formula & space group & system & functional & remark & result & expt. \\
\hline
tetragonal AgBa2SbO6 & I4/m & -1.2% uniaxial strain parallel to [001] & r²SCAN & - & elastic strain energy 0.512 meV per atom; longitudinal stress in uniaxial tension (+) or compression (−) -0.938 GPa & - \\
orthorhombic Cl & Fmmm & - & HSE06+D3 & - & V/N 34.0 A^3/atom & Cl (Cmce): volume = 29.12 Å³/atom (160 K, diffraction) \\
tetragonal GaCr2 & I4/mcm & - & HSE & - & N(E) within ~0.2 eV of EF 0.630 states/eV per atom & - \\
tetragonal Cu4Pt5Ir & P4/mmm & - & PET-OMat-S (machine-learned potential) & - & elastic stiffness c44 88.35 GPa; VRH Poisson's ratio 0.338; polycrystalline P-wave velocity 4.193 km s⁻¹; polycrystalline shear wave velocity 2.073 km s⁻¹; elastic-constant Debye temperature TD 287.0 K & - \\
cubic GaNiFeTi & F-43m & - & HSE & not the ground state; doubtful & magnetization M 0.27 μB/atom & - \\
tetragonal RhRb5TeO2 & P4/mmm & - & GGA-PBEsol & doubtful & electron effective mass m* 4.11 m0 & - \\
orthorhombic TaS2 & Fmm2 & orthorhombic Fmm2 starting geometry & HSE06+D3(BJ) & - & calculated band gap 0.00 eV & - \\
monoclinic Cd4GeSiO8 & P2/m & - & SevenNet-l3i5+D3(BJ) (machine-learned potential) & - & ΔEf -1.54 eV/atom & - \\
SrBi2O6 & P-31m & +2% uniaxial strain along [11-20] & evGW0@PBEsol & - & photon energy at which the absorption coefficient reaches 10 μm⁻¹ 3.568 eV; reflectance at 589 nm 12.21 %; index of refraction at 589 nm 2.074; extinction coefficient k at 589 nm 0.000; index of refraction at 193 nm 2.040; extinction coefficient k at 193 nm 0.591 & - \\
Sn3Ge2Si7 & Cm & +2.4% uniaxial strain along [001], other dimensions held & r²SCAN & - & N(E) within ~0.4 eV of EF 0.090 states/eV per atom; elastic strain energy 5.039 meV per atom; longitudinal stress in uniaxial tension (+) or compression (−) 2.878 GPa & - \\
δ-Ga3Ni5 & - & - & SevenNet-0 (machine-learned potential) & - & ΔEf -0.37 eV/atom & - \\
orthorhombic Al4B3Sb7 & Imm2 & - & GGA-PBEsol & - & V/N 24.0 A^3/atom & - \\
orthorhombic Sn2GeSi5 & Cmm2 & - & GGA-PBEsol & - & V/N 23.6 A^3/atom & - \\
hexagonal PtPd5 & P-62m & - & HSE12s & - & calculated band gap 0.00 eV & - \\
orthorhombic Co3Ag3Mo2 & Amm2 & - & r²SCAN & doubtful: it includes the strain energy of another functional's geometry & ΔEf 0.59 eV/atom & - \\
rhombohedral LaInS2 & R-3m & - & r2SCAN+D3(BJ) & - & N(E) within ~0.2 eV of EF 0.380 states/eV per atom; ⟨vF⟩ 5.148 10⁵ m/s & - \\